Calculated properties

formula & space group & case & theory & remark & result & measured \\
\hline
cubic Laves phase Co$_{2}$Sc & - & - & MACE-MPA-0 (a learned potential that was trained on PBE), at its own relaxed structure and not DFT's & - & formation energy from the elements -0.35 eV per atom & formation enthalpy = -97.5 kJ/mol (give or take 0.022, by direct synthesis calorimetry) \\
MnGeP$_{2}$ & I-42d, #122 & r2SCAN-optimized structure & r2SCAN with independent particles and HSE06's gap, where absorption reaches 1 per μm & by direct transitions alone, 0.53 eV above the indirect gap & computed optical gap E$_{opt}$ 2.36 eV & - \\
AuBe5-type Ni$_{5}$Zr & F-43m, #216 & - & PBE0 & - & net magnetization 0.33 Bohr magnetons per atom & - \\
cubic perovskite SrGeO$_{3}$ & - & - & vdW-DF2 & - & mean atomic volume 12.2 A^3/atom & SrGeO3 (C2/c): volume = 15.91 Å³/atom (293 K, diffraction) \\
cubic perovskite BaLiF$_{3}$ & - & - & r2SCAN+rVV10 & - & atomisation energy per atom 5.15 eV per atom & - \\
orthorhombic ZnSb & - & r2SCAN-optimized structure & HLE17 & - & computed direct band gap 0.54 eV & - \\
D024 TiPd3 & P63/mmc & - & BEEF-vdW & - & mean atomic volume 15.4 A^3/atom & TiPd3 (Pm-3m): volume = 13.94 Å³/atom (diffraction) \\
pretulite (ScPO$_{4}$) & - & - & revPBE+D3 & - & formation energy from the elements -2.86 eV per atom & - \\